tetragonal Pb2Mg2SSe3 [P4mm, tetragonal] by hybrid DFT (HSE06) => theoretical minimum direct band gap 1.590 eV
1T-zirconium disulfide [P-3m1, trigonal] by rev-vdW-DF2 => theoretical minimum direct band gap 1.450 eV
PbBr2 [Pnma], on the lattice of PbCl2 by GW (G0W0@r2SCAN) => theoretical minimum direct band gap 4.169 eV
TlVF6 [R-3] by hybrid DFT (HSE06) => theoretical minimum direct band gap 2.882 eV
tetragonal BaLa2MgS5 [I4/mcm, tetragonal], [110] axis strained uniaxially by +2% by hybrid DFT (HSE06) => theoretical minimum direct band gap 2.343 eV
monoclinic Mg3Al2SiO8 [Cm, monoclinic], +1% biaxial strain parallel to (010) by hybrid DFT (HSE06) => theoretical minimum direct band gap 5.396 eV
rocksalt yttrium nitride [Fm-3m, cubic], -0.8% biaxial strain parallel to (110) by QSGW => theoretical minimum direct band gap 1.764 eV [observed: unstrained YN (Fm-3m): smallest direct gap 1.45 eV (powder, optical absorption edge)]
monoclinic Sc5GaN6 [C2/m, monoclinic], (001) biaxial strain, ε_∥ = +3%, ε_⊥ = 0 by DFT (r2SCAN) => theoretical minimum direct band gap 1.718 eV
trigonal Sn4Pb2STe5 [P3m1, trigonal], [11-20] axis strained uniaxially by -1.5% by hybrid DFT (HSE06) => theoretical minimum direct band gap 0.584 eV
monoclinic ZrTiS3Se [Cm, monoclinic] by HSE06+D3(BJ) => theoretical minimum direct band gap 0.712 eV
CaLaAuSSe2 [Cmcm], at 6 GPa by DFT (r2SCAN) => theoretical minimum direct band gap 1.531 eV
triclinic C7H5Cl2NO2 [P-1, triclinic] by DFT (r2SCAN) => theoretical minimum direct band gap 2.949 eV
Al2BP2As [I-4m2] by WC => theoretical minimum direct band gap 0.698 eV
monoclinic Sc4As2Se3 [C2/m, monoclinic], [010] axis strained uniaxially by +3% by DFT (r2SCAN) => theoretical minimum direct band gap 0.811 eV
C2N2Te3 [Pnma], at 0.5 GPa by r2SCAN+rVV10 => theoretical minimum direct band gap 1.666 eV
monoclinic Hg2Mg2S3Te [Cm, monoclinic] by hybrid DFT (HSE06) => theoretical minimum direct band gap 1.124 eV, median ħω of optical transitions 5.806 eV
monoclinic In2ZrBr2I4 [C2/m, monoclinic] by r2SCAN0 => theoretical minimum direct band gap 3.447 eV
monoclinic Cd5HgS3Te3 [Cm, monoclinic], +0.8% biaxial strain parallel to (001) by HLE17 => theoretical minimum direct band gap 1.021 eV
triclinic C24H18N6 [P-1, triclinic], (010) biaxial strain, ε_∥ = +2.4%, ε_⊥ = 0 by HSE06+D3 => theoretical minimum direct band gap 0.619 eV
rhombohedral Na4AuI5 [R-3m, rhombohedral] by GW (G0W0@r2SCAN) => theoretical minimum direct band gap 3.048 eV
rhombohedral Cs3Rb2CuBiSb [R3m, rhombohedral] by GLLB-SC => theoretical minimum direct band gap 2.479 eV
orthorhombic MgCdZnHgS4 [Pmm2, orthorhombic] by hybrid DFT (HSE06) => theoretical minimum direct band gap 2.195 eV
C6H3F3 [C2/c] by MN12-SX => theoretical minimum direct band gap 5.739 eV
orthorhombic YCuHf2N4 [Cmcm, orthorhombic] by hybrid DFT (HSE06) => theoretical minimum direct band gap 1.157 eV
orthorhombic tantalum pentoxide [Pmmn, orthorhombic], [100] axis strained uniaxially by +0.5% by hybrid DFT (HSE06) => theoretical minimum direct band gap 4.095 eV [observed: unstrained Ta2O5 (Amm2): band gap 4.0 eV (powder, diffuse reflectance)]
monoclinic C10H18 [P21/c, monoclinic], under 1 GPa by HSE06+D3 => theoretical minimum direct band gap 7.727 eV
SnO2 [Pbca] by AM05 => theoretical minimum direct band gap 1.200 eV [observed: SnO2 (rutile, P42/mnm): band gap 3.8 eV (powder, UV-vis-NIR diffuse reflectance)]
orthorhombic BaLa2O4 [Cmcm, orthorhombic], under uniaxial strain of +1.5% in the [100] direction, other dimensions fixed by DFT (r2SCAN) => theoretical minimum direct band gap 3.163 eV
orthorhombic Be2Ag4SiGeSe8 [Amm2, orthorhombic] by DFT-PBEsol (remark: doubtful: the gap is so narrow that the bands may be crossed or inverted) => theoretical minimum direct band gap 0.035 eV
Cu2ZnSiSe4 [Pmn21], -1% biaxial strain in the (010) plane by DFT (r2SCAN) => theoretical minimum direct band gap 0.996 eV [observed: unstrained Cu2ZnSiSe4 (wurtz-stannite, Pmn21): smallest direct gap 2.35 eV (300 K)]
cubic Ca2ScBiO6 [Fm-3m, cubic] by DFT (LDA) => theoretical minimum direct band gap 2.586 eV
GaSeBr7 [Pc] by PBEsol0 => theoretical minimum direct band gap 3.864 eV